When Ta3Sn (space group Pm-3n) is calculated with PET-OMAD-S (machine-learned potential), the shear modulus (Hill average) is 61.16 GPa, the Young's modulus (Hill average) is 164.7 GPa, the elastic constant C11 is 319.6 GPa, the elastic constant C12 is 109.0 GPa and the elastic constant C44 is 41.81 GPa.
When 2H-AlCuO2 (at 3 GPa) is calculated with PBEsol, the electron effective mass is 0.67 electron masses.
When Fe2Co3Pt (space group Cmmm) (+1.6% biaxial strain in the (100) plane, other dimensions held) is calculated with PET-OMat-S (machine-learned potential), the energy relative to the unstrained cell is 8.245 meV/atom and the mean in-plane stress, positive in tension is 6.536 GPa.
When LuRe2SiC (space group Cmcm) (on the lattice of LaRe2SiC) is calculated with PBE, the density of states within about 0.2 eV of the Fermi level is 0.487 states/eV per atom.
When a two-dimensional crystal of MoSTe (+1.5% biaxial strain in its plane) is calculated with HSE06@PBE (remark: doubtful), the ionization energy is 4.57 eV.
We ran PBEsol on cubic perovskite RbZnF3 (space group Pm-3m) and found that its lowest optical phonon at the zone centre (negative if imaginary) is 116.4 cm⁻¹, its mean electronic relative permittivity is 2.570, its long-wavelength refractive index (mean over directions) is 1.603 and its birefringence (extraordinary less ordinary index) is 0.000. As measured, it has a refractive index of 1.508 (powder, at 589 nm, grain immersion).
When ZrPtP2Cl2 (space group Pm) (+1% uniaxial strain along [100]) is calculated with PBE+D3(BJ), the volume is 20.8 Å³ per atom.
When TaTiC (space group P-3m1) is calculated with SCAN, the volume is 13.3 Å³ per atom.
We ran PBEsol on BaFe2P2I2 (space group Immm) (spins alternating (001) planes) and found that its density of states within about 0.4 eV of the Fermi level is 0.557 states/eV per atom, its largest spin moment on one atom is 1.222 μB and its energy relative to the ferromagnetic start is 2.86 meV per Fe atom.
When Ca7MnPt2O12 (space group R32) is calculated with r2SCAN, the largest spin moment on one atom is 4.490 μB.
We ran PBE on KAuSeO6 (space group P312) (at 12 GPa) and found that its computed smallest direct gap is 1.614 eV.
When ZnHfF6 (space group Fm-3m) is calculated with PBEsol, the volume is 16.2 Å³ per atom.
When Fe6CoPt (space group P4/mmm) (+1.6% biaxial strain in the (100) plane) is calculated with PW91, the magnetic moment is 2.26 μB per atom.
When La2Sn2O7 (space group Fd-3m) is calculated with PBEsol, the hole mass (harmonic mean over directions) is 1.058 m_e.
When ScRe6Ge6 (space group P6/mmm) is calculated with MACE-MPA-0 (machine-learned potential), the formation energy is 0.08 eV per atom.
We ran HSE06@PBE on ordered OsGe0.25Si0.75 (space group R3) (+3% biaxial strain in the (11-20) plane, other dimensions held) and found that its computed band gap is 0.84 eV.
When ScGa2AlS6 (space group R3) is calculated with SevenNet-l3i5+D3(BJ) (machine-learned potential), the bulk modulus is 93 GPa.
We ran PBEsol on FeCl2 (space group P42/mnm) (-2.4% biaxial strain in the (001) plane) (remark: not the ground state) and found that its magnetic moment is 1.33 μB per atom. Experimentally, unstrained FeCl2 (R-3m) has a saturation moment per atom of 1.467 μB (single crystal, in a saturating field, 4.2 K, saturation magnetisation above the metamagnetic transition).
When Cd4S2SeTe (space group Cm) (-1% biaxial strain in the (001) plane) is calculated with Stillinger-Weber (force field), the volume is 27.3 Å³ per atom.
When Ba2Sn2Se3S (space group I4/mmm) (at 1 GPa) is calculated with PET-MAD-S 1.6 (machine-learned potential), the volume is 30.9 Å³ per atom.
When MgZnSi2O6 (space group Cm) (+1.5% biaxial strain in the (100) plane, other dimensions held) is calculated with PBE0@PBE, the computed smallest direct gap is 6.230 eV.
We ran rev-vdW-DF2 on InGe2BiSe5 (space group P3m1) and found that its density is 6.251 g/cm³, its mean distance to the nearest neighbour is 2.738 Å, its lattice constant a is 4.000 Å, its lattice constant c is 16.56 Å and its mean distance from the In site to its 6 nearest neighbours is 2.818 Å.
We ran PBE on Hf2SiN4 (space group I-42d) (+2.4% biaxial strain in the (001) plane) and found that its lattice constant a is 7.433 Å, its lattice constant c is 6.505 Å, its density is 8.151 g/cm³, its mean distance to the nearest neighbour is 1.854 Å, its shortest distance from Si to its first shell of neighbours is 1.765 Å and its longest distance from Si to its first shell of neighbours is 1.765 Å.
We ran MACE-MPA-0 (machine-learned potential) on Sc2In (space group P63/mmc) (-0.5% biaxial strain in the (11-20) plane) and found that its energy relative to the unstrained cell is 0.463 meV/atom and its mean in-plane stress, positive in tension is -0.640 GPa.
We ran MS2 on Mo (space group Im-3m) and found that its density of states within about 0.2 eV of the Fermi level is 0.582 states/eV per atom, its mean Fermi velocity is 8.248 10⁵ m/s, its shear modulus (Hill average) is 133.6 GPa, its Young's modulus (Hill average) is 345.5 GPa, its elastic constant C11 is 500.1 GPa and its elastic constant C12 is 167.3 GPa. Experiment gives it a shear modulus of 116 GPa (bcc), a Young's modulus of 325 GPa (bcc, 298 K), a C11 of 460 GPa (bcc) and a C12 of 172.4 GPa (single crystal, 298 K, adiabatic).
We ran LAK on Fe2PtNi (space group Pmmm) and found that its density of states within about 0.2 eV of the Fermi level is 0.546 states/eV per atom, its mean Fermi velocity is 4.912 10⁵ m/s, its spin polarisation near the Fermi level is -54.75 % and its largest spin moment on one atom is 3.101 μB.
We ran r2SCAN on WRe (space group Cmmm) (-1% biaxial strain in the (100) plane) and found that its lowest optical phonon at the zone centre (negative if imaginary) is 101.8 cm⁻¹.
We ran mBJ on In4Al2N4AsP (space group Cm) and found that its computed smallest direct gap is 0.155 eV.
We ran PBE on TaWC2 (space group P4/mmm) and found that its volume is 10.7 Å³ per atom.
We ran LDA on HfIr2 (space group Fd-3m) (remark: without LO-TO splitting) and found that its highest zone-center phonon is 279 cm⁻¹.
We ran PET-OMat-S+D3(BJ) (machine-learned potential) on Cs2PbSnCl6 (space group P4/m) and found that its shear modulus (Hill average) is 8.72 GPa, its Young's modulus (Hill average) is 23.21 GPa, its elastic constant C11 is 28.53 GPa, its elastic constant C12 is 18.33 GPa, its elastic constant C13 is 15.81 GPa and its elastic constant C33 is 54.19 GPa.
When Se (space group P3121) (at 1.5 GPa) is calculated with SevenNet-l3i5+D3(BJ) (machine-learned potential) (remark: without LO-TO splitting), the highest zone-center phonon is 221 cm⁻¹. As measured, Se (trigonal, P3121) at ambient pressure has a highest zone-centre phonon of 237 cm⁻¹ (A1 Raman).